Calculated properties

HSE06 with independent particles run on 1T-stannic sulfide, wavelength: 662 finished: linear absorption coefficient at a wavelength of 662 nm from HSE06 hybrid-functional bands = 0 per μm, HSE06 high-frequency dielectric constant in the independent-particle approximation = 6.90 [lab value: electronic permittivity = 7.6 (in the basal plane)]